We ran PET-OMat-S (machine-learned potential) on ordered NbW0.2Mo0.8 (No. 123) and found that its bulk modulus is 215 GPa.
When ordered Mg0.5Zn0.5Se (No. 156) is calculated with r2SCAN meta-GGA, the mean electron mass is 0.16 m_e.
We ran WC on Sr3Zn4Si2 (No. 12) and found that its calculated band gap is 0.00 eV.
We ran GGA-PBEsol on MgBeSi2P4 (No. 82) (remark: doubtful) and found that its mean electronic relative permittivity is 9.524 and its long-wavelength refractive index (mean over directions) is 3.086.
We ran SevenNet-l3i5 (machine-learned potential) on CeCoNiBi2 (P4/nmm) and found that its lowest optical phonon at the zone centre (negative if imaginary) is -38.42 cm⁻¹.
Experiment gives unstrained C (R-3m) a volume of 8.74 Å³/atom (diffraction). When 3R graphite (C) (uniaxial strain ∥ [11-20]: -0.75%) is calculated with r²SCAN+rVV10, the volume is 8.7 Å³/atom.
We ran TM on S (No. 15) and found that its hole mass (harmonic mean over directions) is 0.641 m_e.
We ran vdW-DF-C09 on Au2MnF6 (No. 12) and found that its density of states within about 0.2 eV of the Fermi level is 0.123 states/eV per atom, its spin polarisation near the Fermi level is 46.80 % and its largest spin moment on one atom is 2.860 μB.
When Zr4Ti4CuAg3 (No. 107) is calculated with r2SCAN meta-GGA, the energy of formation is -0.05 eV/atom.
We ran GGA-PBEsol on Cr2CoGe (No. 123) and found that its lowest optical phonon at the zone centre (negative if imaginary) is 128.4 cm⁻¹.
When Zr2NbB6 (No. 166) (in the NbW2B6 lattice) is calculated with r2SCAN meta-GGA, the mean distance to the nearest neighbour is 1.977 Å and the mean distance from the Zr site to its 12 nearest neighbours is 2.421 Å.
When Sc2InTe (No. 194) is calculated with r²SCAN+rVV10, the energy of formation is -0.83 eV/atom.
When rhombohedral Al4C3 (No. 166) ([0001]–[11-20] shear strain: +1.12%) is calculated with r²SCAN+rVV10, the hole mass (harmonic mean over directions) is 0.749 m_e, the energy relative to the unstrained cell is 0.504 meV/atom and the shear stress is 1.283 GPa.
We ran HSE06 hybrid DFT on LuBiC3N6 (R3) (-1% biaxial strain in the (0001) plane) and found that its calculated band gap is 3.85 eV.
When RhNiAl (No. 156) is calculated with PET-OMat-S (machine-learned potential), the bulk modulus is 166 GPa.
When FeSiAl (No. 107) is calculated with GGA-PBEsol, the magnetocrystalline anisotropy per volume (positive for an easy axis) is -0.619 MJ/m³, the orbital moment of the most magnetic element is 0.015 μB and the Poisson's ratio (Hill average) is 0.273.
When FeCo2Zn (No. 225) is calculated with HSE06 hybrid DFT, the elastic constant C44 is 97.00 GPa, the largest spin moment on one atom is 3.303 μB and the Poisson's ratio (Hill average) is 0.259.
Experimentally, HgO (montroydite, Pnma) at ambient pressure has a band gap of 1.9 eV. When rock-salt HgO (No. 225) (at 8 GPa) is calculated with HSE06 hybrid DFT, the calculated band gap is 0.00 eV.
We ran AM05 on IrPt4Ni3 (No. 139) and found that its density of states within about 0.2 eV of the Fermi level is 1.657 states/eV per atom, its spin polarisation near the Fermi level is -34.16 % and its largest spin moment on one atom is 0.527 μB.
When Ba2LaRuO6 (No. 148) (uniaxial strain ∥ [0001]: +2%) is calculated with GGA-PBEsol, the net moment is 0.30 μB/atom.
When LaTaN2O (No. 69) (biaxially strained by +1% in the (100) plane) is calculated with HSE06 hybrid DFT, the longest distance from O to its first shell of neighbours is 2.022 Å and the strain normal to the (100) plane is -0.565 %.
When Hf5ZrSe3 (No. 146) is calculated with HISS, the calculated band gap is 0.00 eV.
We ran MS0 on ordered Hf0.6Ti0.4Se1.8Te0.2 (No. 156) (at 4.5 GPa) and found that its density of states within about 0.4 eV of the Fermi level is 0.212 states/eV per atom.
When UCo3 (R-3m) is calculated with PBEsol+SOC, the density of states within about 0.4 eV of the Fermi level is 1.693 states/eV per atom.
We ran SevenNet-0 (machine-learned potential) on Cu2SiSe4 (No. 121) (biaxially strained by +1.6% in the (110) plane) and found that its energy relative to the unstrained cell is 2.062 meV/atom and its mean in-plane stress, positive in tension is 0.878 GPa.
We ran DFT-LDA on FrMnBi (No. 129) and found that its net moment is 0.00 μB/atom.
We ran r2SCAN meta-GGA on ordered K0.5Li0.5NbS3 (No. 146) (biaxially strained by +1% in the (10-10) plane) and found that its hole mass (harmonic mean over directions) is 0.819 m_e, its energy relative to the unstrained cell is 0.721 meV/atom and its mean in-plane stress, positive in tension is 0.515 GPa.
We ran mBJ on Pb3SnS4 (C2/c) (-1% uniaxial strain along [001]) and found that its calculated smallest direct gap is 0.693 eV.
We ran PET-MAD-S 1.6 (machine-learned potential) on LiIn2BiSe2 (I-4m2) (remark: without LO-TO splitting) and found that its top optical phonon is 329 cm-1.
We ran vdW-DF3-opt1 on Zr2WSi2 (No. 127) and found that its volume is 16.8 Å³/atom.
When C7H3F2N (No. 11) is calculated with r²SCAN+D3(BJ), the mean electron mass is 2.46 m_e.
When CsMgZn3As3 (Pmm2) (on the lattice of CsCdZn3As3) is calculated with r2SCAN meta-GGA, the mean distance to the nearest neighbour is 2.701 Å and the mean distance from the Mg site to its 9 nearest neighbours is 2.873 Å.